Relaxed structures from a DFT study of ZnTe (F-43m) with Na on 3.12% of the Zn sites (5.6×10²⁰ cm⁻³); periodic array of neutral dopants, at the undoped r2SCAN+rVV10 lattice

They can include metastable forms, forms that only their symmetry keeps from distorting, and reference structures, such as a clean host or a free molecule. Many lattices were held, and may come from another functional.

A doped cell (1 Na, 32 Te and 31 Zn atoms), relaxed in r2SCAN on the undoped crystal's lattice:
64
Lattice="12.1628 0 0 0 12.1628 0 0 0 12.1628" pbc="T T T"
Na 0 0 0
Zn 6.081 0 0
Zn 3.065 3.065 0.021
Zn 0 6.081 0
Zn 6.081 6.081 0
Zn 9.097 9.097 0.021
Te 7.608 1.52 1.52
Te 4.586 4.586 1.53
Te 10.643 4.555 1.52
Te 1.52 7.608 1.52
Te 7.577 7.577 1.53
Te 4.555 10.643 1.52
Te 1.64 1.64 1.64
Te 10.523 10.523 1.64
Zn 6.086 3.036 3.036
Zn 3.036 6.086 3.036
Zn 9.127 6.076 3.036
Zn 6.076 9.127 3.036
Zn 3.065 0.021 3.065
Zn 0.021 3.065 3.065
Zn 12.142 9.097 3.065
Zn 9.097 12.142 3.065
Te 4.586 1.53 4.586
Te 10.643 1.52 4.555
Te 1.53 4.586 4.586
Te 7.602 4.56 4.56
Te 4.56 7.602 4.56
Te 10.633 7.577 4.586
Te 1.52 10.643 4.555
Te 7.577 10.633 4.586
Zn 0 0 6.081
Zn 6.081 0 6.081
Zn 3.036 3.036 6.086
Zn 9.127 3.036 6.076
Zn 0 6.081 6.081
Zn 6.081 6.081 6.081
Zn 3.036 9.127 6.076
Zn 9.127 9.127 6.086
Te 1.52 1.52 7.608
Te 7.577 1.53 7.577
Te 4.56 4.56 7.602
Te 10.633 4.586 7.577
Te 1.53 7.577 7.577
Te 7.602 7.602 7.602
Te 4.586 10.633 7.577
Te 10.643 10.643 7.608
Zn 9.097 0.021 9.097
Zn 6.076 3.036 9.127
Zn 12.142 3.065 9.097
Zn 3.036 6.076 9.127
Zn 9.127 6.086 9.127
Zn 0.021 9.097 9.097
Zn 6.086 9.127 9.127
Zn 3.065 12.142 9.097
Te 10.523 1.64 10.523
Te 1.64 10.523 10.523
Te 4.555 1.52 10.643
Te 1.52 4.555 10.643
Te 7.577 4.586 10.633
Te 4.586 7.577 10.633
Te 10.643 7.608 10.643
Te 7.608 10.643 10.643
Zn 9.097 3.065 12.142
Zn 3.065 9.097 12.142
